First-principles data

When CaF8Mg2V (Cmmm, no. 65) is calculated with r2SCAN+U, the frequency of the highest phonon mode is 612 1/cm, the frequency of the highest longitudinal optical (LO) mode at the Γ point is 612 1/cm, the DOS-weighted average phonon frequency ωav is 292 1/cm, the Debye temperature ΘD based on the mean phonon frequency ⟨ω⟩ is 561 K, the maximum phonon gap is 0 1/cm and the zero-point energy (ZPE) is 54.3 meV atom⁻¹.
When HfRh (Pm-3m) is calculated with r²SCAN, the frequency of the highest phonon mode is 170 1/cm, the DOS-weighted average phonon frequency ωav is 98 1/cm, the Debye temperature ΘD based on the mean phonon frequency ⟨ω⟩ is 188 K, the maximum phonon gap is 0 1/cm, the zero-point energy (ZPE) is 18.2 meV atom⁻¹ and the specific heat capacity at constant volume cV (T = 298 K) is 0.174 J/g·K. Experimentally, HfRh (phase not stated) has a Debye temperature of 270 K (calorimetric, annealed 3 h at 1600 °C, low-temperature specific heat).
We ran r²SCAN on Al2Cs2O9P2 (P-1, no. 2) and found that its frequency of the highest phonon mode is 1238 1/cm, its frequency of the highest longitudinal optical (LO) mode at the Γ point is 1236 1/cm, its DOS-weighted average phonon frequency ωav is 462 1/cm, its Debye temperature ΘD based on the mean phonon frequency ⟨ω⟩ is 886 K, its maximum phonon gap is 252 1/cm and its zero-point energy (ZPE) is 85.9 meV atom⁻¹.
We ran r²SCAN on Cu2O3Sr (Cmmm, no. 65) and found that its frequency of the highest phonon mode is 665 1/cm, its DOS-weighted average phonon frequency ωav is 287 1/cm, its Debye temperature ΘD based on the mean phonon frequency ⟨ω⟩ is 551 K, its maximum phonon gap is 24 1/cm, its zero-point energy (ZPE) is 53.4 meV atom⁻¹ and its specific heat capacity at constant volume cV (T = 298 K) is 0.474 J/g·K. As measured, it has a Debye temperature of 400 K (calorimetric, approximate value, low-temperature specific heat).
We ran r2SCAN+U on inverse trirutile Cr2MoO6 and found that its frequency of the highest phonon mode is 811 1/cm, its DOS-weighted average phonon frequency ωav is 410 1/cm, its Debye temperature ΘD based on the mean phonon frequency ⟨ω⟩ is 787 K, its maximum phonon gap is 31 1/cm, its zero-point energy (ZPE) is 76.3 meV atom⁻¹ and its specific heat capacity at constant volume cV (T = 298 K) is 0.545 J/g·K.
We ran r2SCAN+rVV10 on CsKS2SeSi (C2/m, no. 12) and found that its frequency of the highest phonon mode is 588 1/cm, its frequency of the highest longitudinal optical (LO) mode at the Γ point is 588 1/cm, its DOS-weighted average phonon frequency ωav is 185 1/cm, its Debye temperature ΘD based on the mean phonon frequency ⟨ω⟩ is 355 K, its maximum phonon gap is 89 1/cm and its zero-point energy (ZPE) is 34.5 meV atom⁻¹.
We ran r²SCAN on As3O9Sc (Cc, no. 9) and found that its frequency of the highest phonon mode is 1026 1/cm, its frequency of the highest longitudinal optical (LO) mode at the Γ point is 1026 1/cm, its DOS-weighted average phonon frequency ωav is 416 1/cm, its Debye temperature ΘD based on the mean phonon frequency ⟨ω⟩ is 798 K, its maximum phonon gap is 229 1/cm and its zero-point energy (ZPE) is 77.4 meV atom⁻¹.
When delta′-NNb is calculated with r²SCAN, the frequency of the highest phonon mode is 664 1/cm, the DOS-weighted average phonon frequency ωav is 392 1/cm, the Debye temperature ΘD based on the mean phonon frequency ⟨ω⟩ is 752 K, the maximum phonon gap is 96 1/cm, the zero-point energy (ZPE) is 72.9 meV atom⁻¹ and the specific heat capacity at constant volume cV (T = 298 K) is 0.343 J/g·K. Experiment gives NNb (hexagonal epsilon-NNb, P63/mmc) a Debye temperature of 738 K (ceramic, 300 K, from elastic constants, ultrasonic interferometry).
We ran r²SCAN on NiScSn (Pnma, no. 62) and found that its frequency of the highest phonon mode is 257 1/cm, its DOS-weighted average phonon frequency ωav is 160 1/cm, its Debye temperature ΘD based on the mean phonon frequency ⟨ω⟩ is 307 K, its maximum phonon gap is 0 1/cm, its zero-point energy (ZPE) is 29.8 meV atom⁻¹ and its specific heat capacity at constant volume cV (T = 298 K) is 0.318 J/g·K.
We ran r²SCAN on O3Rb (P21/c, no. 14) and found that its frequency of the highest phonon mode is 1087 1/cm, its DOS-weighted average phonon frequency ωav is 299 1/cm, its Debye temperature ΘD based on the mean phonon frequency ⟨ω⟩ is 573 K, its maximum phonon gap is 431 1/cm, its zero-point energy (ZPE) is 55.6 meV atom⁻¹ and its specific heat capacity at constant volume cV (T = 298 K) is 0.601 J/g·K.
We ran r2SCAN+rVV10 on C8H10N4O2 (P21/c, no. 14) and found that its frequency of the highest phonon mode is 3586 1/cm, its frequency of the highest longitudinal optical (LO) mode at the Γ point is 3586 1/cm, its DOS-weighted average phonon frequency ωav is 1157 1/cm, its Debye temperature ΘD based on the mean phonon frequency ⟨ω⟩ is 2219 K, its maximum phonon gap is 1487 1/cm and its zero-point energy (ZPE) is 215.2 meV atom⁻¹.
When La3GaOS5 (Pnma) is calculated with r²SCAN, the frequency of the highest phonon mode is 448 1/cm, the frequency of the highest longitudinal optical (LO) mode at the Γ point is 448 1/cm, the DOS-weighted average phonon frequency ωav is 199 1/cm, the Debye temperature ΘD based on the mean phonon frequency ⟨ω⟩ is 382 K, the maximum phonon gap is 18 1/cm and the zero-point energy (ZPE) is 37.0 meV atom⁻¹.